Calculated properties

Calculations on CuAu-ordered CuInS2 (#115) with DFT-PBE yield an E_form of -0.49 eV per atom. Measurements on CuInS2 (I-42d) find a formation enthalpy of -222 kJ/mol, or -0.574 eV per atom (give or take 0.034, from 902 to 1,110 K, by Knudsen-cell mass spectrometry).

Calculations on TiPtSe4 (#164) (+2% biaxial strain in the (0001) plane) with GFN1-xTB (tight binding) (remark: doubtful: it relaxed to a cell whose proportions differ from the given one's by over 8%) yield a density of states within about 0.2 eV of the Fermi energy of 0.873 states/eV per atom, an energy relative to the unstrained structure of 5.478 meV per atom and a mean in-plane stress σ_∥ (positive = tensile) of 2.117 GPa.

With r2SCAN+rVV10, we obtain for TiMo3Ru4 (#65) (remark: doubtful: it includes the strain energy of another functional's geometry) an E_form of -0.17 eV per atom.

Calculations on NbWS3Se (P3m1) (+2.4% biaxial strain in the (0001) plane, other dimensions held) with GFN1-xTB (tight binding) yield an energy relative to the unstrained structure of 11.28 meV per atom and a mean in-plane stress σ_∥ (positive = tensile) of 4.078 GPa.